First-principles data

monoclinic InSc<sub>4</sub>N<sub>5</sub> in C2/m
functional: GGA-PBE
bulk modulus B: 190 GPa

tetragonal AlRu<sub>6</sub>Mn in P4/mmm
functional: PET-OMat-S (machine-learned potential)
bulk modulus B: 230 GPa

cubic V<sub>4</sub>CN<sub>3</sub> in Pm-3m, under an applied pressure of 7.5 GPa
functional: GGA-PBEsol
bulk modulus B: 374 GPa

orthorhombic BP in Fmm2, lattice parameters set to BAs values
functional: rev-vdW-DF2
bulk modulus B: 36 GPa
experimental value: unstrained BP (cubic, F-43m): bulk modulus 165 GPa

tetragonal WHfC<sub>2</sub> in P4/mmm, lattice parameters set to HfTiC<sub>2</sub> values
functional: PET-OMAD-S (machine-learned potential)
bulk modulus B: 285 GPa

Li2IrOsO6 in R3
functional: PET-OMat-S (machine-learned potential)
bulk modulus B: 155 GPa

wurtzite GaAs
functional: GFN1-xTB (tight binding)
bulk modulus B: 56 GPa
experimental value: GaAs (phase not stated): bulk modulus 76.9 GPa (77 K)

B20 CoSi in P213
functional: GGA-PBEsol
bulk modulus B: 242 GPa
experimental value: bulk modulus 207 GPa

zinc-blende CdSe in F-43m
functional: MACE-MPA-0+D3(BJ) (machine-learned potential)
bulk modulus B: 44 GPa
experimental value: CdSe (P63mc): bulk modulus 55 GPa

ScGaO3 in R3c
functional: GGA-PBEsol
bulk modulus B: 188 GPa

rhombohedral SnCdS<sub>2</sub> in R-3m
functional: PET-OMat-S (machine-learned potential)
bulk modulus B: 61 GPa

tetragonal Ni<sub>3</sub>Co<sub>4</sub>Fe in P-4m2
functional: PET-OMat-S (machine-learned potential)
bulk modulus B: 182 GPa

InGaTe2 in P-6m2
functional: SevenNet-0+D3(BJ) (machine-learned potential)
bulk modulus B: 25 GPa

tetragonal ZrSiO in P4/nmm
functional: MACE-MPA-0 (machine-learned potential)
bulk modulus B: 212 GPa

Ga5ScN6 in R3
functional: GFN1-xTB (tight binding)
bulk modulus B: 102 GPa

cubic ZnCa<sub>3</sub>O<sub>4</sub> in Pm-3m
functional: LDA
bulk modulus B: 135 GPa

Co4Fe2AlGe in P4/nmm
functional: PET-OMat-S (machine-learned potential)
bulk modulus B: 188 GPa

tetragonal Be<sub>2</sub>Li<sub>2</sub>CSe in P4mm
functional: PBE+D3(BJ)
bulk modulus B: 85 GPa

B1 AlN
functional: PET-OMat-S (machine-learned potential)
bulk modulus B: 227 GPa
experimental value: bulk modulus 304 GPa (shock compression equation of state)

cubic HgZnAc<sub>2</sub> in Fm-3m
functional: GGA-PBEsol
bulk modulus B: 50 GPa

rhombohedral HfSi<sub>3</sub>C<sub>4</sub> in R3m
functional: GFN1-xTB (tight binding)
remark: doubtful: the cell is unstable against strain in DFT
bulk modulus B: 164 GPa

orthorhombic MgCl<sub>2</sub> in Pmma
functional: PBE+D3(BJ)
bulk modulus B: 21 GPa

O3-CoNaO<sub>2</sub> in R-3m
functional: r²SCAN
bulk modulus B: 159 GPa

tetragonal PbSc<sub>2</sub>SrO<sub>6</sub> in P4/mmm
functional: MACE-MPA-0 (machine-learned potential)
bulk modulus B: 125 GPa

cubic Sn<sub>4</sub>Ge<sub>3</sub>C in P-43m
functional: PET-MAD-S 1.6 (machine-learned potential)
bulk modulus B: 65 GPa

InGa2AlSb4 in Pm
functional: LDA
bulk modulus B: 54 GPa

rhombohedral NbTaLi<sub>2</sub>O<sub>6</sub> in R-3
functional: GGA-PBEsol
bulk modulus B: 149 GPa

In2CN in R-3m
functional: PET-OMat-S (machine-learned potential)
bulk modulus B: 136 GPa

tetragonal VZrC<sub>2</sub> in P4/mmm
functional: PET-OMat-S (machine-learned potential)
bulk modulus B: 237 GPa

monoclinic NiPd<sub>2</sub>CoGe<sub>4</sub> in Pm
functional: LDA
bulk modulus B: 166 GPa

alpha-quartz GeO<sub>2</sub>
functional: GGA-PBE
bulk modulus B: 37 GPa
experimental value: bulk modulus 39.1 GPa (α-quartz)

hexagonal NiCo<sub>4</sub>Y in P-6m2
functional: SevenNet-0 (machine-learned potential)
bulk modulus B: 148 GPa